RPBE run on AuBe5-type ZrNi5 finished: V/N = 13 Å³ per atom
r²SCAN run on ErPdBi (F-43m) finished: V/N = 24 Å³ per atom
B3LYP run on SrBi2O6 (P-31m) finished: V/N = 16 Å³ per atom [lab value: volume = 15.77 Å³/atom (diffraction)]
GGA-PBE run on L12 ZrRh3 finished: V/N = 15 Å³ per atom [lab value: volume = 14.68 Å³/atom (diffraction)]